DFT results

[r²SCAN] cubic perovskite CsHgF3 in Pm-3m: me* = 0.35 m_e
[LDA] MgO6Pb2W in Fm-3m: me* = 0.91 m_e
[PBEsol] AlB2N3 in I-4m2: me* = 0.43 m_e
[PBE+D3(BJ)] wurtzite AlN, uniaxially strained by +2% along [11-20]: me* = 0.30 m_e
[LDA] wurtzite SZn in P6_3mc, under biaxial strain of -3% in the (11-20) plane: me* = 0.17 m_e; vs experimental value: unstrained SZn (P63mc): electron mass 0.28 m_e (experimental value quoted from Madelung's 1992 compilation)
[PBEsol] zinc-blende BP in F-43m: me* = 0.31 m_e; vs experimental value: electron mass 0.67 m_e (zincblende, 300 K)
[r²SCAN] TiSiC2 in R3m: me* = 0.74 m_e
[WC] CaMg2Sb2 in P-3m1, under biaxial strain of -1% in the (0001) plane: me* = 0.30 m_e
[LDA] NaSbF6 in Fm-3m, at 3 GPa: me* = 0.81 m_e
[r²SCAN] defect chalcopyrite Ga2HgS4 in I-4: me* = 0.21 m_e
[PBEsol] HfPbPd in F-43m (remark: doubtful: the gap is so narrow that the bands may be inverted): me* = 0.48 m_e
[GFN1-xTB (tight binding)] B2NP in P3m1: me* = 0.74 m_e
[PBE+D3] 1T-S2Sn: me* = 0.37 m_e
[PBEsol] C2GeZr in R3m: me* = 0.41 m_e
[PBE] InGaAlN3 in P3m1: me* = 0.12 m_e
[PBE] OZn in F-43m: me* = 0.12 m_e; vs experimental value: OZn (P63mc): electron mass 0.3 m_e